DFT results

With DFT (PBEsol), we obtain for Sc2AlGaO6 in R3 a cell volume per atom of 10 Å3/atom.
Calculations on YGaO3 in P6_3cm, no. 185 (at the lattice parameters of ScGaO3) with DFT (r2SCAN) yield a calculated band-gap energy of 4.4 eV.
Calculations on L12 TiZn3 with DFT (PBE) yield a cell volume per atom of 15 Å3/atom. When it is measured, the volume is 15.20 Å³/atom (diffraction).
With DFT (LDA), we obtain for Cd3Zn4O7 in Imm2, no. 44 (remark: doubtful: it includes the strain energy of another functional's geometry) a formation energy of -1.4 eV atom⁻¹.
With DFT (LDA), we obtain for TaSiGe2 in P3m1, no. 156 a density of states at the Fermi level of 0.835 states/eV per atom and an average band velocity magnitude at EF of 2.329 10⁵ m/s.
Calculations on ordered CdSe0.2Te0.8 in R3m, no. 160 with AM05 yield a conduction-band effective mass of 0.06 m_0.
Calculations on LuF3 in P-3m1, no. 164 with DFT (r2SCAN) yield a cell volume per atom of 14 Å3/atom.
Calculations on InGaNSb in Cm, no. 8 with vdW-DF-cx yield a formation energy of -0.1 eV atom⁻¹.
Calculations on InAl3As4 in P-4m2 (on the lattice of GaAl3As4) with DFT (PBE) yield a mean nearest-neighbor separation of 2.465 Å and a mean bond length between the In site and its 4 nearest neighbours of 2.595 Å.
With DFT (PBEsol), we obtain for InBN2 in P3m1, no. 156 (remark: doubtful: it includes the strain energy of another functional's geometry) a formation energy of 0.1 eV atom⁻¹.
With DFT (PBEsol), we obtain for MnZnO2 in P3m1, no. 156 ((0001) in-plane biaxial strain of +3%) a lattice strain Δd/d0 of the (0001) planes of -3.782 %.
With HSE06@PBE, we obtain for CaCdF4 in R-3m, no. 166 (at the lattice parameters of PbCdF4) a calculated Eg (direct) of 6.090 eV.
Calculations on Lu8CoGa3 in P6_3mc, no. 186 with DFT (PBE) yield a total magnetic moment per atom of 0.0 Bohr magnetons per atom.
With PBE+D3(BJ), we obtain for TaW2ReSe8 in P-6m2, no. 187 a calculated band-gap energy of 0.0 eV.
With DFT (PBE), we obtain for TaNbCN in P-6, no. 174 (uniaxial [0001] strain of +2%, laterally clamped) a mean nearest-neighbor separation of 2.116 Å, a shortest C–neighbor distance in the first coordination shell of 2.118 Å and a distance from carbon to the furthest atom in its first coordination sphere of 2.191 Å.
With WC, we obtain for BaGeF6 in R-3m, no. 166 ((0001) in-plane biaxial strain of +0.8%) a lowest optical phonon frequency at Γ (imaginary shown as negative) of -48.05 cm^-1.
With DFT (PBE), we obtain for WMo3S6Se2 in Cm, no. 8 ((100) in-plane biaxial strain of +3%) a directional harmonic mean hole mass ⟨1/mh*⟩⁻¹ of 0.681 m_0.
With DFT (r2SCAN), we obtain for anti-CdCl2-type Cs2O in R-3m, no. 166 (at 2 gigapascals) a cell volume per atom of 30 Å3/atom. In experiments on Cs2O (R-3m) at ambient pressure, the volume is 33.10 Å³/atom (diffraction).
Calculations on ordered Hf0.5Ti0.5N in P4/mmm, no. 123 with DFT (PBEsol) yield a ρ_calc of 10.11 g/cc, a mean nearest-neighbor separation of 2.181 Å, a unit cell dimension a of 3.096 Å, a c of 4.361 Å and a mean bond length between the Ti site and its 6 nearest neighbours of 2.186 Å.
Calculations on Fe3CoNi2 in P3m1, no. 156 with PET-OMat-S (machine-learned potential) (remark: without LO-TO splitting) yield an ω_max(Γ) of 287 cm^-1.
Calculations on In2NSb in P-4m2, no. 115 with MACE-MPA-0 (machine-learned potential) (remark: doubtful: it relaxed to a cell whose proportions differ from the given one's by over 8%; without LO-TO splitting) yield an ω_max(Γ) of 378 cm^-1.
With DFT (r2SCAN), we obtain for Ba2TiPbO6 in Amm2, no. 38 ((001) in-plane biaxial strain of -1.5%) a unit cell dimension a of 8.037 Å, a length of lattice vector b of 5.862 Å, a c of 6.080 Å, a ρ_calc of 7.255 g/cc, a mean nearest-neighbor separation of 2.124 Å and a shortest Ba–neighbor distance in the first coordination shell of 2.819 Å.
With MS2, we obtain for PbGe2SnTe5 in P3m1, no. 156 (40% unlike-species pairs, P3m1 ordering) a calculated band-gap energy of 0.0 eV.
Calculations on ordered Zr0.25Ti0.75O2 in Immm, no. 71 ((001) in-plane biaxial strain of +2%) with rigid-ion Morse (force field) yield a cell volume per atom of 11 Å3/atom.
With DFT (PBE), we obtain for ordered Mo0.5W0.5O3 in P4mm, no. 99 ((001)-plane biaxial strain: -2.4%, cell clamped out of plane) (remark: without LO-TO splitting) an ω_max(Γ) of 1071 cm^-1.
Calculations on Co2PtCu4 in R3m, no. 160 with MACE-MPA-0 (machine-learned potential) (remark: without LO-TO splitting) yield an ω_max(Γ) of 235 cm^-1.
With DFT (PBE), we obtain for Y2GaSn2As in Amm2, no. 38 (-1.6% uniaxial deformation along [100]) a density of states N(E) averaged over approximately EF ± 0.2 eV of 0.386 states/eV per atom and a uniaxial stress (+ tensile, − compressive) of -1.739 GPa.
With PET-OMAD-S (machine-learned potential), we obtain for In3AlGa2P6 in P31m, no. 157 a bulk modulus B0 of 71 GPa.
With rigid-ion Morse (force field), we obtain for c-ZrO2 (at 1.5 gigapascals) a lowest optical phonon frequency at Γ (imaginary shown as negative) of 442.3 cm^-1.
Calculations on ScGa2AlS6 in R3, no. 146 with MACE-MPA-0 (machine-learned potential) yield a bulk modulus B0 of 67 GPa.
Calculations on LiAlS2 in P3m1 (-3% biaxial strain in the (0001) plane) with WC yield a lowest optical phonon frequency at Γ (imaginary shown as negative) of 63.92 cm^-1.
With DFT (PBE), we obtain for Ga5AlPSb5 in Cm, no. 8 a calculated band-gap energy of 0.0 eV.